Simulation summary

## W2GeSiO8 [Pmmm, orthorhombic]
r2SCAN+rVV10 results
remark: doubtful: it includes the strain energy of another functional's geometry
E_form: -2.13 eV per atom

## In3GaP4 [Pmmm, orthorhombic], at 3 GPa
r2SCAN results
remark: doubtful
N(E) within ~0.2 eV of E_F: 0.347 states/eV per atom

## ScBi2FeO6 [R3], -1.2% uniaxial strain along [0001]
PBEsol results
remark: doubtful
reciprocal of the direction-averaged inverse hole effective mass: 3.138 mₑ

## PtPF [P3m1, trigonal], at 2 GPa
r2SCAN results
calculated minimum direct band gap: 1.683 eV

## Zr3W3C5 [Cm, monoclinic]
PBE results
N(E) within ~0.4 eV of E_F: 0.372 states/eV per atom

## Fe3Co5 [Pmm2, orthorhombic]
TPSS results
N(E) within ~0.2 eV of E_F: 0.764 states/eV per atom
degree of spin polarisation around E_F: -57.78 %
largest on-site spin moment: 2.615 μ_B

## TlGaAlP3 [Imm2, orthorhombic], on the lattice of InGaAlP3
PBEsol results
reciprocal of the direction-averaged inverse hole effective mass: 0.183 mₑ

## cubic BaSnO3, started as Pm-3m
PBEsol results
remark: without LO-TO splitting
ω_max(Γ): 605 1/cm
experiment: highest zone-centre phonon = 723 cm⁻¹ (cubic perovskite, single crystal, LO3 mode, flux-grown, far-IR spectroscopy)

## 24R-SiC [R3m, rhombohedral], +1.5% biaxial strain in the (0001) plane, other dimensions held
PBEsol results
calculated minimum direct band gap: 2.703 eV
experiment: unstrained SiC (3C, F-43m): smallest direct gap = 5.8 eV (X5v-X1c critical point transition, assigned with band calculation, reflectivity)

## Cr3Mn3Zn2C2 [P-4m2, tetragonal]
PBE results
ρ: 6.782 g/cc
average nearest-neighbour interatomic distance: 2.096 angstrom
lattice parameter a: 3.881 angstrom
unit-cell parameter c: 7.729 angstrom

## PtBrCl [Cc, monoclinic], +0.5% biaxial strain in the (010) plane
rev-vdW-DF2 results
electron effective mass: 0.59 mₑ

## YCuZn [Imm2, orthorhombic]
PET-OMat-S (machine-learned potential) results
volume: 19.0 Å3/atom

## Pb5STe4 [C2/m, monoclinic]
PBEsol results
reciprocal of the direction-averaged inverse hole effective mass: 0.106 mₑ

## body-centered cubic Mo
vdW-DF-cx results
volume: 15.4 Å3/atom
experiment: volume = 15.58 Å³/atom (diffraction)

## BaAl2TiO6 [P4/mmm, tetragonal], at 1.5 GPa
r2SCAN results
volume: 10.2 Å3/atom

## In8SeS4Te3 [Cmm2, orthorhombic], -0.75% uniaxial strain along [001]
PBEsol results
E_strained − E_unstrained: 0.171 meV/atom
uniaxial stress (tension positive): -0.266 GPa